Computed values

| crystal | space group | case | method | remark | result | lab value |
|---|---|---|---|---|---|---|
| AlCoRh2 | No. 156 | (11-20) surface, 5.4 Å thick film | r2SCAN | - | work function 4.49 eV | - |
| GaNiTa | No. 189 | (10-10) surface, 5.4 Å thick film | HISS | doubtful: it includes the strain energy of another functional's geometry | surface energy 3.07 J/m² | - |
| Chevrel phase CeMo6Se8 | - | neutral antisite Mo on the Se sublattice (Mo_Se) (3-fold site), supercell size: 30 atoms | PBEsol | doubtful: the moment doesn't fit the electron count, so bands are partly filled on this k-mesh | net spin moment of the cell 1.424 μB; largest spin moment on one atom 0.588 μB | - |
| Fe3GaTa2 | No. 194 | - | r2SCAN+rVV10 | doubtful: it includes the strain energy of another functional's geometry | formation energy -0.21 eV per atom | - |
| PbHfO3 (lead hafnium oxide) | No. 46 | - | HSE06 | - | calculated band gap 3.22 eV | PbHfO3 (perovskite, Pbam): band gap = 3.4 eV (optical measurement) |
| Y3Si | Pnma | - | PBEsol | - | density of states within about 0.4 eV of the Fermi level 1.240 states/eV per atom | - |
| Al2Co3Cu | No. 99 | - | HSE06 | doubtful: the run may have ended in a false, metastable or unconverged electronic or spin state | density of states within about 0.4 eV of the Fermi level 0.278 states/eV per atom; spin polarisation near the Fermi level -29.43 % | - |
| NbCuSn | Pnma | - | PBEsol | - | bulk modulus 150 GPa | - |
| Ge4STe3 | No. 8 | neutral S vacancy (V_S) (site 1 of 2), pure-element reservoirs, 32-atom supercell | PBEsol | - | formation energy 1.95 eV | - |
| Sr2Pb4Te3Se3 | C2/m | - | MACE-MPA-0 (machine-learned potential) | - | formation energy -0.94 eV per atom | - |
| BaBi2Pd4 | No. 136 | neutral antisite Pd on the Ba sublattice (Pd_Ba), pure-element reservoirs, 28-atom supercell | PET-OMat-S (machine-learned potential) | - | formation energy 1.81 eV | - |
| Ca3Co4Ga2 | No. 12 | - | HSE06 | doubtful: it includes the strain energy of another functional's geometry | formation energy -0.17 eV per atom | - |
| Zn3Zr | No. 221 | W incorporated on the Zr sublattice (W_Zr), 1 of 8 replaced | HSE06 | - | density of states within about 0.4 eV of the Fermi level 0.477 states/eV per atom | - |
| Cs4SSe | No. 166 | O incorporated on the S sublattice (O_S), 1 of 4 replaced | HSE06 | - | calculated widest gap near the Fermi level 2.444 eV; calculated gap between filled and empty levels 2.444 eV | - |
| Co3CuNb2 | No. 40 | (010) surface, 12.3 Å thick film | r2SCAN | - | calculated band gap 0.00 eV | - |
| Ge3Mn5 | No. 229 | - | PBEsol+DMFT | - | calculated band gap 0.00 eV | Ge3Mn5 (P63/mcm): band gap = 0 eV (metallic, no gap) |